Simulation summary

| crystal | symmetry | method | result | observed |
|---|---|---|---|---|
| ZnFeAlO4 | Imma | HSE06 | calculated band gap 3.01 eV | - |
| Ta3Nb4Ni6 | R-3m | r2SCAN | states at the Fermi level per eV per atom of its element (Ta 5d) 0.96; states at the Fermi level per eV per atom of its element (Nb 4d) 1.09; states at the Fermi level per eV per atom of its element (Ni 3d) 0.82 | - |
| Ga6MgZn6 | Immm | r2SCAN | unscreened plasma energy of free electrons 6.71 eV; least unscreened plasma energy over polarisations 5.91 eV; lowest plasmon 13.25 eV; plasmonic quality −ε1/ε2 at 633 nm 1.5; sunlight absorbed by an opaque piece 14 %; daylight through a 10 nm film 9 % | - |
| AsFeMn | Pnma | r2SCAN | volume 14.5 Å³/atom | AsFeMn (P4/nmm): volume 14.00 Å³/atom (diffraction) |
| P6Sn2Sr5 | Pbam | r²SCAN+rVV10 | elastic constant (C44) 27.6 GPa; elastic constant (C55) 23.0 GPa; elastic constant (C66) 41.6 GPa | - |
| K2CdCr2O8·2H2O | P-1 | r2SCAN | elastic constant (C11) 76.4 GPa; elastic constant (C12) 33.7 GPa; elastic constant (C13) 20.7 GPa; elastic constant (C22) 65.4 GPa; elastic constant (C23) 20.9 GPa; elastic constant (C33) 60.4 GPa | - |
| Ru3V | P6_3/mmc | r2SCAN | permittivity at 633 nm (ε1) 9.5; permittivity at 633 nm (ε2) 48 | - |
| InMg3 | P6_3/mmc | r2SCAN | bulk modulus 44 GPa | - |
| Sr3Pd4Zn2 | C2/m | r2SCAN | nearest neighbours (Pd–Zn) 2.53 Å; nearest neighbours (Sr–Pd) 3.10 Å | - |
| AlHf2Mo | P4/mmm | r2SCAN | mean Bader basin volume (Hf) 16.0 Å³; mean Bader basin volume (Mo) 22.1 Å³; mean Bader basin volume (Al) 20.3 Å³ | - |
| Al5Au3Zr2 | Cmc2_1 | r2SCAN | resistivity times mean free path along worst axis 122 ×10⁻¹⁶ Ω m² | - |
| AlGa2Ni4Y | R-3m | r2SCAN | volume 14.2 Å³/atom | - |
| CuAu5 | Amm2 | r2SCAN | states at Fermi level with spin-orbit coupling 0.29 per eV per atom | - |
| DyLi4Sm3Te8 | R-3m | r²SCAN+rVV10 | electron mass (in the ab plane) 0.40 m_e; electron mass (along c) 0.50 m_e | - |
| PdRu3Y2 | R-3m | r2SCAN | interband ε2 (3 eV) 16; interband ε2 (5 eV) 7.5 | - |
| La2MnAl3 | R-3m | r2SCAN | width of hyperbolic range 0.00 eV; mean interband ε2 from 800 to 2500 nm 46 | - |